Calculated properties

With DFT (r2SCAN), we obtain for In4B2N4AsP in Cm a formation energy per atom of -0.18 eV/atom.

Calculations on Ta2CoNiSi2 in R-3m with AM05 yield a D(E) averaged from about 0.2 eV below to about 0.2 eV above E_F of 0.880 states/eV per atom.

Calculations on Ta3Cr5 in Cmmm with optB88-vdW yield a calculated E_gap of 0.00 eV.

With rev-vdW-DF2, we obtain for AuBiO2 in P21/m a harmonic average of the effective mass of holes over crystal directions of 0.904 m_0, an isotropic shear modulus μ (Hill approximation) of 20.53 GPa, an aggregate Young's modulus Y (VRH) of 55.85 GPa and a Poisson's ratio (Voigt–Reuss–Hill average) of 0.360.

Calculations on Y2HfN2S2 in I4/mmm with hybrid DFT (HSE06) yield a calculated minimum direct energy gap of 1.694 eV.

Calculations on AlNbF8 in Amm2 with PET-MAD-S 1.6+D3(BJ) (machine-learned potential) yield a formation energy per atom of -3.42 eV/atom.

Calculations on rhombohedral NiLa2MnO6 with hybrid DFT (HSE06) yield a calculated E_gap of 2.94 eV. In experiments on NiLa2MnO6 (P21/c), the band gap is 1.4 eV.

With SevenNet-l3i5 (machine-learned potential), we obtain for Zr4GaCdC2 in P-6m2 an average volume per atom of 18.0 Å3/atom.

Calculations on HfTaC2 in R-3m with DFT-PBEsol yield an average volume per atom of 11.5 Å3/atom.

With MACE-MPA-0 (machine-learned potential), we obtain for La2Ir4Si4ON in P4/mmm a single-crystal elastic constant C44 of 67.94 GPa, a Poisson's ratio (Voigt–Reuss–Hill average) of 0.324, a longitudinal sound speed in the polycrystalline material of 5.171 km s⁻¹, a shear sound speed (polycrystalline) of 2.636 km s⁻¹ and a Debye temperature from elastic wave velocities of 347.3 K.

Calculations on CuBr2 in I-42d with DFT-PBEsol yield a D(E) averaged from about 0.2 eV below to about 0.2 eV above E_F of 1.309 states/eV per atom.

With DFT (r2SCAN), we obtain for Cd2Mg8Se3STe6 in Pm an average volume per atom of 30.5 Å3/atom.

With r²SCAN+rVV10, we obtain for Hf2TaSnS8 in P3m1 a D(E) averaged from about 0.4 eV below to about 0.4 eV above E_F of 0.207 states/eV per atom, an isotropic shear modulus μ (Hill approximation) of 26.99 GPa, an aggregate Young's modulus Y (VRH) of 66.10 GPa, a single-crystal elastic constant C11 of 151.8 GPa, a single-crystal elastic constant C12 of 34.26 GPa and a single-crystal elastic constant C13 of 9.77 GPa.

Calculations on PdTi2Te4 in C2/m with PBEsol+DMFT yield a calculated E_gap of 0.00 eV.

With r²SCAN+D3(BJ), we obtain for C6H5FN2O2 in P2_1/c a formation energy per atom of -0.22 eV/atom.

Calculations on Zr2Ta2NbCo in C2/m (-1% uniaxial strain along [001]) with PBEsol+DMFT yield a largest persistent d-electron local moment in the paramagnet of 0.161 Bohr magnetons, a largest instantaneous d-shell magnetic moment of 1.750 Bohr magnetons and a QP mass enhancement of 1.110.

With DFT (r2SCAN), we obtain for MoPd5Te in P4/mmm a formation energy per atom of -0.06 eV/atom.

With r²SCAN+SOC, we obtain for NpIr2Ge2 in I4/mmm a total magnetic moment per atom of 0.79 μ_B/atom.

With hybrid DFT (HSE06), we obtain for RbKZrCl6 in I-4 an average volume per atom of 30.9 Å3/atom.

With BEEF-vdW, we obtain for W2CrTe4Se2 in P3m1 (AFM, alternating (10-10) planes) a D(E) averaged from about 0.4 eV below to about 0.4 eV above E_F of 0.364 states/eV per atom and a largest on-site spin moment of 2.148 Bohr magnetons.

Calculations on Ga5InP4Sb2 in Pmm2 with evGW0@r²SCAN yield a calculated E_gap of 1.12 eV.

Calculations on AlGaTe2 in P4/nmm (-1.5% biaxial strain in the (001) plane) with DFT (r2SCAN) yield a length of lattice vector a of 4.078 angstrom, a cell length c of 11.80 angstrom, a density ρ of 5.956 g/cm³, an average nearest-neighbor distance ⟨d_NN⟩ of 2.875 angstrom, a shortest Al nearest-neighbour distance of 2.865 angstrom and a distance from Al to its farthest first-shell neighbor of 2.938 angstrom.

With DFT-PBEsol, we obtain for HfGaS2 in R-3m a bulk modulus K of 43 GPa.

Calculations on ZnTlGaSe2Te2 in C2 with DFT-PBEsol (remark: doubtful: the gap is so narrow that the bands may be inverted) yield a harmonic average of the effective mass of holes over crystal directions of 0.117 m_0.

With BEEF-vdW, we obtain for MnSnS4 in P2/m (moments aligned ferromagnetically) a D(E) averaged from about 0.4 eV below to about 0.4 eV above E_F of 0.179 states/eV per atom, a spin polarization around the Fermi energy of -0.78 % and a largest on-site spin moment of 3.000 Bohr magnetons.

Calculations on Ta2TiMo9 in Immm with SevenNet-l3i5 (machine-learned potential) yield a wavenumber of the lowest-lying optical phonon at the Brillouin zone centre (negative if imaginary) of 92.23 cm-1.

With MS1, we obtain for CrTi2SiC4 in P3m1 a largest on-site spin moment of 2.044 Bohr magnetons.

Calculations on cubic perovskite cesium magnesium fluoride (starting from the I4/mcm structure) with HSE06+BSE yield an exciton binding energy (lowest direct state) of 1.145 eV, an optical gap (lowest bright exciton) of 7.865 eV and a refractive index at λ = 589 nm from the Bethe–Salpeter equation of 1.617.

With WC, we obtain for CsIF2 in R-3m an electron band mass of 0.93 m_0.

With AM05, we obtain for GaAlO3 in Cmcm a calculated E_gap of 2.69 eV. Measurements on GaAlO3 (alloy, R-3c) find a band gap of 6.45 eV (film, XPS energy-loss onset).

With vdW-DF-C09, we obtain for RbLiHfF6 in P312 (remark: without LO-TO splitting) a maximum zone-center phonon frequency (no LO-TO splitting) of 581 cm-1.

Calculations on HfZr2TaSe8 in P2/m (under uniaxial strain of +2.4% in the [100] direction, other dimensions fixed) with r²SCAN+D3(BJ) yield an average nearest-neighbor distance ⟨d_NN⟩ of 2.649 angstrom, a shortest Se nearest-neighbour distance of 2.622 angstrom and a distance from Se to its farthest first-shell neighbor of 2.728 angstrom.